Simulation summary

Sr2SnO2S2 in C2/m, (010) surface, 7.6 Å film
functional: HSE
surface energy: 0.69 J m-2

(100) LaAgZn2 surface in Pnma, #62, 10.5 Å thick film
functional: r²SCAN
calculated band gap: 0.00 eV

silver aluminate (AgAlO2) in Pna21, #33, antimony substitutional on aluminum, site fraction 1/8
functional: r²SCAN
calculated largest energy gap near the Fermi level: 1.666 eV
calculated gap between the highest occupied and lowest unoccupied levels: 1.666 eV
lab value: AgAlO2 (Pna21): optical gap 2.95 eV (at an unstated temperature, on a powder)

YMg7C8N16 in P2/m, far pair
functional: HSE
calculated largest energy gap near the Fermi level: 4.501 eV
calculated gap between the highest occupied and lowest unoccupied levels: 0.000 eV

CdPo in F-43m, (110) surface, 11.8 Å film
functional: GGA-PBEsol
conduction band minimum below the vacuum level: 4.25 eV

Ti2WB2 in P4/mbm, (100) surface, 9.0 Å film
functional: HSE
density of states within about 0.2 eV of the Fermi energy: 0.363 states/eV per atom

SrIn5 in P6/mmm, (10-10) surface, 13.4 Å film
functional: HSE
density of states within about 0.2 eV of the Fermi energy: 0.566 states/eV per atom

Ca2Au4AgGa3 in P-4m2, #115, neutral gallium vacancy defect (8-fold site), calculated in a cell of 30 atoms
functional: r²SCAN
mean radial displacement of the defect's first coordination shell (positive outward): 0.054 angstrom
maximum atomic displacement in the host lattice: 0.201 angstrom

Ba2LaRuS5O in I4mm, #107
functional: HISS
remark: not the ground state
highest spin magnetic moment among all atomic sites: 1.778 Bohr magnetons

silver dichromate (Ag2Cr2O7) in C2/m, #12, vanadium substitutional on chromium, site fraction 1/6
functional: r²SCAN
remark: doubtful
net spin magnetic moment per cell: 0.994 Bohr magnetons

ordered Zr0.125Ti0.875N in Cmmm, #65, neutral titanium vacancy defect (site 2 of 4), calculated in a cell of 32 atoms
functional: HSE
density of states within about 0.4 eV of the Fermi energy: 0.282 states/eV per atom

NaVF4 in P21/c, O substituting for F (site 3 of 4), 1 in 32
functional: GGA-PBEsol
calculated gap between the highest occupied and lowest unoccupied levels: 0.000 eV

(110) TiTaIr2 surface in P4/mmm, #123, 8.2 Å thick film
functional: DFT-LDA
calculated band gap: 0.00 eV

Ba4SrAu in P21/m, #11, palladium substitutional on gold, site fraction 1/4
functional: r²SCAN
lattice constant a: 7.125 angstrom
lattice parameter b: 8.683 angstrom
lattice parameter c: 10.61 angstrom
⟨d⟩ from the doped site to its 6 NNs: 3.264 angstrom
volumetric strain based on volume per atom: -0.553 %

1T-niobium disulfide in P-3m1, #164, antimony substitutional on niobium, site fraction 1/9
functional: rVV10
density of states within about 0.4 eV of the Fermi energy: 0.490 states/eV per atom

Co3Ni in I4/mmm, #139, zinc substitutional on cobalt (site 2 of 2), site fraction 1/24
functional: MACE-MPA-0 (machine-learned potential)
substitution energy E_sub: -0.01 eV

(110) Ba2PoMnO6 surface in Fm-3m, #225, 11.6 Å thick film
functional: HSE
remark: not the ground state
IP: 5.36 eV

KNaTeBr6 in P312, #149, neutral native bromine interstitial, calculated in a cell of 27 atoms
functional: r²SCAN
net spin magnetic moment per cell: 1 Bohr magnetons
highest spin magnetic moment among all atomic sites: 0.491 Bohr magnetons

Ba2MgIrO6 in Fm-3m
functional: mBEEF
remark: not the ground state
density of states within about 0.4 eV of the Fermi energy: 0.246 states/eV per atom
spin polarisation near the Fermi level: 56.19 %
highest spin magnetic moment among all atomic sites: 1.450 Bohr magnetons

MgCd3S2Te2 in Cm, #8
functional: r²SCAN
calculated smallest valence-to-conduction band gap at the same k-point: 1.335 eV

IrAgGe2 in Pmn21, #31
functional: optB88-vdW
calculated band gap: 0.00 eV

YSc2AlN4 in C2/m, neutral Y-on-Al antisite, 32-atom cell, from the pure elements
functional: rev-vdW-DF2
remark: doubtful: it includes the strain energy of another functional's geometry
formation energy: -1.36 eV

Fe8Ir in I4/mmm, #139
functional: PET-OMat-S (machine-learned potential)
average volume per atom: 12.0 Å³ per atom

Hf3CrAl3Ge2 in P31m
functional: AM05
density of states within about 0.4 eV of the Fermi energy: 0.512 states/eV per atom